Simulation summary

Ni4ZrSrP4 (C2/m), -0.5% isotropic strain within the (100) plane; PET-OMat-S (machine-learned potential); volume: 14 Å³/atom
BN (Fmm2), +1.5% isotropic strain within the (010) plane; rev-vdW-DF2; volume: 9 Å³/atom; vs experiment: unstrained BN (F-43m): volume = 5.91 Å³/atom (diffraction)
zinc-blende GeC (F-43m); GFN1-xTB (tight binding); volume: 12 Å³/atom
ZnCu6Ge (P-6m2); GGA-PBEsol; volume: 12 Å³/atom
NiAs-type CrSb, P63/mmc before relaxation; GGA-PBE; volume: 20 Å³/atom; vs experiment: volume = 19.88 Å³/atom (diffraction)
fluorite-type CoSi2, 3 GPa; PET-OMat-S (machine-learned potential); volume: 13 Å³/atom; vs experiment: CoSi2 (Fm-3m) at ambient pressure: volume = 12.87 Å³/atom (diffraction)
NaScSn2O6 (I-42m); SevenNet-l3i5 (machine-learned potential); volume: 12 Å³/atom
GeSi13 (Cm), -4.5% isotropic strain within the (001) plane; GGA-PBEsol; volume: 19 Å³/atom
MgNaF3 (Pnma), [100] axis strained uniaxially by +3%; PBE+D3; volume: 12 Å³/atom; vs experiment: unstrained MgNaF3 (Pnma): volume = 11.16 Å³/atom (75 K, diffraction)
VNb (Cmmm), -1.2% isotropic strain within the (010) plane; GGA-PBEsol; volume: 15 Å³/atom
15R-ZnS, [1-100] axis strained uniaxially by +1%; SevenNet-0 (machine-learned potential); volume: 20 Å³/atom; vs experiment: unstrained ZnS (15-layer polytype, R3m): volume = 19.85 Å³/atom (diffraction)
kieserite-type MgH2SeO5; GGA-PBEsol; volume: 11 Å³/atom
blue gold (In2Au); MACE-MPA-0 (machine-learned potential); volume: 25 Å³/atom; vs experiment: volume = 22.91 Å³/atom (diffraction)
Li3TaTe4 (Pm-3m); PET-OMat-S (machine-learned potential); volume: 26 Å³/atom
MoNb (Cmmm); GGA-PBE; volume: 17 Å³/atom
Sn2CSi5 (Cmm2), 2 GPa; PBE+D3; volume: 20 Å³/atom
PdPtTe2S2 (Pm), +1.6% isotropic strain within the (001) plane; optB88-vdW; volume: 22 Å³/atom
Co3MoGeSi3 (R3); GGA-PBEsol; volume: 12 Å³/atom
NiSi2 (Fm-3m), 16 GPa; PET-MAD-S 1.6 (machine-learned potential); volume: 12 Å³/atom; vs experiment: NiSi2 (Fm-3m) at ambient pressure: volume = 13.17 Å³/atom (diffraction)
CuAu-ordered Ga2SbAs (P-4m2); GGA-PBEsol; volume: 26 Å³/atom
Cs2AgBiBr6 (Fm-3m), -0.8% biaxial strain in the (001) plane; PET-MAD-S 1.6 (machine-learned potential); volume: 36 Å³/atom
VAsCl (Amm2), [001] axis strained uniaxially by -2.4%; PBE+D3(BJ); volume: 18 Å³/atom
InGa2As3 (Cmc21); GFN1-xTB (tight binding); volume: 24 Å³/atom
GaInAsSb (Pmm2), [100] axis strained uniaxially by -2.4%; PET-OMAD-S (machine-learned potential); volume: 28 Å³/atom
Ni9Fe2Mn (P-3m1), [11-20] axis strained uniaxially by -1.5%; GGA-PBEsol; volume: 11 Å³/atom
Cu2Ca3O4Cl2 (I4/mmm), [001] axis strained uniaxially by -1.2%; GGA-PBEsol; volume: 14 Å³/atom
Cs2TlFeF6 (Fm-3m); PET-OMat-S (machine-learned potential); volume: 21 Å³/atom
GaMnLiF6 (P321); PBE+U; volume: 12 Å³/atom
Bi2LaLi3 (P-3m1), +1% isotropic strain within the (0001) plane; PBE+D3(BJ); volume: 24 Å³/atom; vs experiment: unstrained Bi2LaLi3 (P-3m1): volume = 24.06 Å³/atom (200 K, diffraction)
B1 BaTe; rSCAN; volume: 44 Å³/atom; vs experiment: volume = 42.62 Å³/atom (diffraction)
NiCo2VSi2 (Pmc2_1); GGA-PBE; volume: 12 Å³/atom
CuAg2Co3 (P3m1), -0.8% isotropic strain within the (0001) plane; GGA-PBE; volume: 13 Å³/atom